Simulation summary

* WInO4 [P21/c], -2.4% uniaxial strain along [100]: r2SCAN meta-GGA lowest optical phonon frequency at Γ (imaginary shown as negative) 88.80 cm^-1
* SbScO3 [R3m]: r2SCAN meta-GGA average volume per atom 14.9 A^3/atom
* Pb4Hg2Se2TeS3 [C2]: r2SCAN meta-GGA (remark: without LO-TO splitting) ω_max(Γ) 252 cm^-1
* antiperovskite La3AlC: DFT (PBEsol) density of states N(E) averaged over approximately EF ± 0.2 eV 0.788 states/eV per atom, shear modulus (VRH average) 34.96 GPa, Young's modulus (Voigt–Reuss–Hill average) 87.73 GPa, elastic constant C11 108.8 GPa, elastic constant C12 34.98 GPa, elastic constant C44 33.73 GPa
* K6B2AsP3 [P1]: SevenNet-l3i5 (machine-learned potential) formation energy -0.42 eV/atom
* ScCu2Al3 [P6/mmm]: PET-OMat-S (machine-learned potential) elastic constant C44 72.00 GPa, Poisson's ratio (Voigt–Reuss–Hill average) 0.221, polycrystalline longitudinal sound velocity 6.528 km s⁻¹, S-wave velocity of the polycrystalline material 3.905 km s⁻¹, θD from the mean sound velocity 511.2 K
* Sn5Se7 [C2/m]: SevenNet-l3i5 (machine-learned potential) (remark: without LO-TO splitting) ω_max(Γ) 174 cm^-1
* SrCu2SiTe4 [I222]: DFT-LDA (remark: doubtful: it includes the strain energy of another functional's geometry) formation energy -0.33 eV/atom
* Cs2PdF6 [P-3m1], external pressure of 10 GPa: DFT (PBEsol) average volume per atom 14.7 A^3/atom; vs experiment: Cs2PdF6 (Fm-3m) at ambient pressure: volume = 20.25 Å³/atom (diffraction)
* Ca2AuP [Fm-3m]: DFT (PBEsol) Poisson's ratio (Voigt–Reuss–Hill average) 0.256, polycrystalline longitudinal sound velocity 4.294 km s⁻¹, S-wave velocity of the polycrystalline material 2.459 km s⁻¹, θD from the mean sound velocity 291.1 K
* Ti4NiPt3Ge4 [P-43m]: DFT-LDA (remark: doubtful: it includes the strain energy of another functional's geometry) formation energy -0.86 eV/atom
* beta-lead dioxide [P42/mnm], (100) in-plane biaxial strain of -2.4%: DFT (PBEsol) lowest optical phonon frequency at Γ (imaginary shown as negative) 85.02 cm^-1
* MnCoAl4 [P4/mmm]: PBEsol+DMFT largest long-lived d-shell local moment in the paramagnetic state 0.882 μ_B, instantaneous d-shell moment (maximum over sites) 2.002 μ_B, m*/m_band 1.939
* AuInSn [Ima2]: DFT (PBEsol) density of states N(E) averaged over approximately EF ± 0.2 eV 0.422 states/eV per atom
* MgAc2O4 [I4/mmm]: N12 average volume per atom 14.3 A^3/atom
* WFe5 [P-62m], in the WNi5 lattice: HSE06 hybrid DFT calculated Eg 0.00 eV
* InGaSe2Te [Cm], (001) in-plane biaxial strain of -0.75%: optPBE-vdW E_strain 1.012 meV per atom, mean biaxial stress (tension positive) -0.694 GPa
* Rb2Cu2SSe [Amm2]: r2SCAN meta-GGA average volume per atom 31.5 A^3/atom
* Cd2Zn2Se3Te [Cm]: PET-OMAD-S (machine-learned potential) average volume per atom 26.6 A^3/atom
* Pb2CdO2I2 [C2/m]: DFT-LDA calculated Eg 2.06 eV
* NaSbN2 [R-3m]: DFT-LDA average volume per atom 12.1 A^3/atom
* Li2GeSe3 [Imm2]: HSE06 hybrid DFT average volume per atom 23.6 A^3/atom
* cubic copper nitride, [111] axis strained uniaxially by +1.5%: MACE-MPA-0 (machine-learned potential) average volume per atom 13.9 A^3/atom; vs experiment: unstrained Cu3N (Pm-3m): volume = 13.87 Å³/atom (diffraction)
* Pb7Se6Te [R3m]: DFT-LDA average electron effective mass 0.39 mₑ